Formula & Space group & Case & Method & Remark & Result & expt. \\
\hline
beta-Si3N4 & P6_3/m, hexagonal & uniaxial strain ε = +1% along [0001] & DFT-PBEsol & - & E_strained − E_unstrained 1.514 meV atom⁻¹; applied uniaxial stress (σ > 0 for tension) 4.784 GPa & - \\
Cs2MgCoF6 & P4/mmm, tetragonal & - & PBE+U & - & cell volume per atom 15 A^3/atom & - \\
defect chalcopyrite CdIn2Te4 & I-4, tetragonal & - & DFT-r2SCAN & - & calculated energy gap 1.3 eV & band gap = 1.2 eV (295 K, photocurrent spectroscopy) \\
In4S5Se & C2, monoclinic & uniaxial strain ε = +0.5% along [100] & HSE06@PBE & doubtful: the step to a band edge, which was taken from another method's bands, may not hold here & calculated energy gap 1.3 eV & - \\